Calculations on Ru2Rh (I4/mmm, no. 139) with DFT-r2SCAN yield a resistivity from phonons at 300 K (in the basal plane) of 7.792 μΩ cm, a resistivity from phonons at 300 K (along c) of 10.29 μΩ cm and an electrons' mean free path at 300 K of 6.872 nm.
Calculations on CaRhPtO6 (P312) with DFT-PBEsol yield a transverse speed of sound in a polycrystal of 2.631 km/s and an elastic Debye temperature of 376.5 K.
Calculations on Rb2SnHg2Te4 (C2/m, no. 12) with r2SCAN+SOC yield a volume of 36.7 Å³ per atom.
Calculations on Na2Te (P4/nmm, no. 129) with DFT-PBEsol yield a calculated band gap of 1.55 eV.
Calculations on Ta3Co (P4/mmm, no. 123) with DFT-HSE06 yield a density of states within about 0.2 eV of the Fermi level of 0.682 states/eV per atom, a mean Fermi velocity of 4.757 10⁵ m/s, a shear modulus (Hill average) of 59.34 GPa, a Young's modulus (Hill average) of 163.4 GPa, an elastic constant C11 of 296.1 GPa and an elastic constant C12 of 222.1 GPa.
Calculations on MoPd3 (Pmmn, no. 59) with DFT (LDA) yield a formation energy of -0.12 eV per atom.
With DFT-r2SCAN, we obtain for Cs2RbKH4 (Cmmm, no. 65) a density of 2.808 g/cm³, a mean distance to the nearest neighbour of 3.049 Å, a lattice constant a of 8.697 Å, a lattice constant b of 12.34 Å, a lattice constant c of 4.345 Å and a mean distance from Rb to its 6 nearest neighbours of 3.127 Å.
Calculations on LiMg3Ge8 (R-3m, no. 166) with DFT-PBEsol yield an elastic constant C33 of 78.51 GPa, an elastic constant C44 of 23.47 GPa, a Poisson's ratio (Hill average) of 0.268, a longitudinal speed of sound in a polycrystal of 4.547 km/s, a transverse speed of sound in a polycrystal of 2.560 km/s and an elastic Debye temperature of 310.9 K.
With DFT-r2SCAN, we obtain for CsLiGeF6 (P312) (-1.5% biaxial strain in the (0001) plane) a lowest optical phonon at the zone centre (negative if imaginary) of 51.17 cm⁻¹.
Calculations on Zr8Sn3Ge (I4mm, no. 107) with PET-OMat-S (machine-learned potential) yield a formation energy of -0.50 eV per atom.
With DFT-r2SCAN, we obtain for LiCaAs (P4/nmm, no. 129) a formation energy of -0.87 eV per atom.
Calculations on NbRh (Pm-3m, no. 221) (using the MnRh cell parameters) with DFT-PBEsol (remark: without LO-TO splitting) yield a highest zone-center phonon frequency of 176 cm⁻¹.
In experiments on unstrained Ti2AlN (MAX phase, P63/mmc), the band gap is 0 eV (a metal, no gap). Calculations on Ti2AlN MAX phase (uniaxially strained by +2% along [1-100], zero transverse strain) with DFT-r2SCAN yield a calculated band gap of 0.00 eV.
Calculations on Sr2PBr (I41/amd, no. 141) with PET-OMAD-S (machine-learned potential) yield a formation energy of -1.62 eV per atom.
Calculations on chalcopyrite ZnSiN2 (+3% (110) biaxial strain, out-of-plane dimension fixed) with DFT-HSE06 yield a calculated band gap of 4.22 eV.
Calculations on SrYNO (P4/mmm) (on the lattice of CaYNO) with DFT (LDA) yield a density of states within about 0.2 eV of the Fermi level of 0.018 states/eV per atom.
With DFT-PBEsol, we obtain for Lu2PdAg (P4/mmm, no. 123) (+1.5% [110] uniaxial strain) a volume of 20.6 Å³ per atom.
Experimentally, unstrained BeO (P42/mnm) has a volume of 6.97 Å³/atom (diffraction). With DFT-r2SCAN, we obtain for beta-BeO (+4.5% [100] uniaxial strain) a volume of 7.3 Å³ per atom.
With GLLB-SC, we obtain for CsNaOsO4 (I-4, no. 82) a calculated smallest direct gap of 2.402 eV.
Calculations on Mg4TiSiO8 (F-43m, no. 216) with PET-OMAD-S (machine-learned potential) yield a mean lattice thermal conductivity at 300 K of 18.83 W/(m K) and a mean lattice thermal conductivity at 300 K with a single isotope of each element of 19.12 W/(m K).
With r2SCAN-L, we obtain for PdSnIn2 (Cmmm) a volume of 25.6 Å³ per atom.
With vdW-DF3-opt2, we obtain for TiNbVW (F-43m, no. 216) an elastic constant C44 of 39.70 GPa, a Poisson's ratio (Hill average) of 0.386, a longitudinal speed of sound in a polycrystal of 5.055 km/s, a transverse speed of sound in a polycrystal of 2.179 km/s and an elastic Debye temperature of 292.7 K.
In the lab, unstrained CoGe2 (phase not stated) shows a band gap of 0 eV (metallic, no gap). With DFT-r2SCAN, we obtain for CoGe2 (Cmce, no. 64) (strained +3.6% in shear between [001] and [100]) a calculated band gap of 0.00 eV.
Calculations on Au2CuSn (R3m, no. 160) ((10-10) in-plane biaxial strain of -1.5%) with SevenNet-0 (machine-learned potential) yield a volume of 19.6 Å³ per atom.